Computed values

[hybrid DFT (HSE06)] IrRh in R-3m, rhombohedral, Co on the Ir site, 1-in-16 replacement (remark: doubtful: it includes the strain energy of another functional's geometry): substitution energy = -0.43 eV
[hybrid DFT (HSE06)] CdHg3Se3S in R3m, rhombohedral (remark: doubtful: it includes the strain energy of another functional's geometry): energy of mixing from CdHg3Se4 and CdHg3S4 in the P-43m structure = 4.069 meV/atom
[PET-OMat-S (machine-learned potential)] Au2Cu3InSn6 in R-3, neutral Au-on-Cu antisite (next to 1 Au, 1 In and 6 Sn), 24-atom cell, from the pure elements: formation energy = -0.29 eV
[PET-OMat-S+D3(BJ) (machine-learned potential)] Na3InCl6 in R-3, rhombohedral, Br on the Cl site, 1-in-18 replacement: substitution energy = 0.49 eV
[SevenNet-l3i5 (machine-learned potential)] Fe3N2 in Pnma: formation energy = 0.01 eV/atom
[MS-PBEl] RuRh3 in Pm-3m, cubic, neutral Ru vacancy, 32-atom cell, Rh-rich growth conditions (remark: doubtful: it includes the strain energy of another functional's geometry): formation energy = 1.44 eV
[DFT (PBEsol)] NbPt6In in P4/mmm, tetragonal, neutral In vacancy, simulation box of 32 atoms: density of states within about 0.4 eV of the Fermi level = 0.494 states/eV per atom
[r²SCAN+rVV10] ZrNbSe3Te in Pm, monoclinic: volume = 24.8 Å³/atom
[SevenNet-0 (machine-learned potential)] SrAu3Sn3 in Pmmn, orthorhombic (remark: doubtful: it relaxed to a cell whose proportions differ from the given one's by over 8%): volume = 25.2 Å³/atom
[DFT (r2SCAN)] AgFeF4 in Cmcm, orthorhombic (remark: not the ground state): lattice constant a = 3.896 Å, lattice constant b = 11.24 Å, lattice constant c = 7.510 Å
[DFT (r2SCAN)] CaY3Ag4 in P4/mmm, tetragonal, neutral interstitial Y, simulation box of 32 atoms: largest shift of a host atom = 1.324 Å
[DFT (PBEsol)] MgCdZn4O6, (100) film, about 13 Å thick ({001} on the underlying tetragonal axes), with Ni for the outermost Zn: mean distance to the nearest neighbour = 2.103 Å, height between the outermost atoms = 11.04 Å, distance from a replaced site to the nearest atom of the rest of the film = 2.076 Å
[DFT (LDA)] Hg3As2Cl2 in P-1, triclinic, Br on the Cl site, 1-in-10 replacement (remark: doubtful: it includes the strain energy of another functional's geometry): substitution energy = 0.11 eV
[r²SCAN+SOC] ScCuIn(11-20) slab in P6_3/mmc, hexagonal, 6.7 Å thick layer (remark: doubtful): density of states within about 0.2 eV of the Fermi level = 0.846 states/eV per atom
[DFT (r2SCAN)] Zr5V2C2N5 in P1, triclinic, neutral N vacancy (site 5 of 5), 28-site supercell, all Δμ = 0 relative to the elemental phases (remark: doubtful: the cells may differ in a second way, such as a distortion that only some of them made, so their differences needn't come from the stated change): formation energy = 3.80 eV
[DFT (r2SCAN)] titania-II in Pbcn, orthorhombic, K on the Ti site, 1-in-8 replacement (remark: doubtful: the cell isn't fully relaxed): calculated widest gap near the Fermi level = 1.233 eV, calculated gap between filled and empty levels = 1.070 eV [observed: TiO2 (Pbcn): optical gap 3.18 eV (nanostructure, roughly, taken as an indirect gap, at an unstated temperature, by EELS and diffuse reflectance, on a nanocrystalline powder)]
[hybrid DFT (HSE06)] pentatantalum trisilicide in Fmmm, orthorhombic, Fe on the Si site (10-fold site), 1-in-12 replacement: density of states within about 0.4 eV of the Fermi level = 0.264 states/eV per atom, spin polarisation near the Fermi level = -11.29 %, net spin moment of the cell = 3.251 μB, largest spin moment on one atom = 3.189 μB
[DFT (PBEsol)] NbMoN2 in P-6m2, hexagonal, neutral Nb vacancy, simulation box of 36 atoms: density of states within about 0.4 eV of the Fermi level = 0.358 states/eV per atom
[DFT (r2SCAN)] YSc4Ir5 in P4/mmm, Ta substituting for Sc (8-fold site), 1 in 16: lattice constant a = 3.169 Å, lattice constant c = 17.13 Å, mean distance from the doped site to its 8 nearest neighbours = 2.725 Å, change in volume per atom = 0.096 %
[rev-vdW-DF2] Cu2CdGeSe2Te2 in C2, Ga substituting for Ge, 1 in 4 (remark: doubtful: it includes the strain energy of another functional's geometry): substitution energy = -0.68 eV
[DFT (LDA)] ZrCuGeAs(100) slab in P4/nmm, tetragonal, 3.7 Å thick layer: density of states within about 0.2 eV of the Fermi level = 0.462 states/eV per atom
[rev-vdW-DF2] In3Ga3Se4Te2 in Cm, sheet, 1 layer: hole mass (harmonic mean over directions) = 0.268 m_e
[DFT (PBEsol)] Sr6ZnBi2(10-10) slab in P-62m, hexagonal, 22.9 Å thick layer (remark: doubtful): density of states within about 0.2 eV of the Fermi level = 0.559 states/eV per atom
[DFT (r2SCAN)] Pb2SeTe in R3m, rhombohedral: lattice constant a = 4.387 Å, lattice constant c = 24.08 Å
[DFT (r2SCAN)] La2AgGa2 in C2/m, neutral La vacancy (11-fold site), 30-atom cell: density of states within about 0.4 eV of the Fermi level = 0.736 states/eV per atom
[BEEF-vdW] SrMg2Pd in Cmcm, orthorhombic, neutral Mg vacancy, 32-site supercell, all Δμ = 0 relative to the elemental phases (remark: doubtful: it includes the strain energy of another functional's geometry): formation energy = 1.08 eV
[hybrid DFT (HSE06)] Hf3Cr2N5(110) slab in I4/mmm, tetragonal, 8.8 Å thick layer: calculated band gap = 0.00 eV
[DFT (LDA)] Sr2Ni2S5O in Amm2 (remark: doubtful: it includes the strain energy of another functional's geometry): formation energy = -1.13 eV/atom
[rMS-RPBEl] In8Sn in I4/mmm, (001) surface, 10.0 Å film: work function = 3.74 eV
[DFT (PBEsol)] Ir8Cu(110) slab in I4/mmm, tetragonal, 22.9 Å thick layer: density of states within about 0.2 eV of the Fermi level = 1.201 states/eV per atom
[DFT (PBEsol)] ZrTi2SiO8 in Cmmm, orthorhombic, neutral Si vacancy, 48-site supercell, all Δμ = 0 relative to the elemental phases: formation energy = 13.21 eV
[DFT (PBEsol)] Cu3AgCd2Ge2Te8 in C2, monoclinic: volume = 28.8 Å³/atom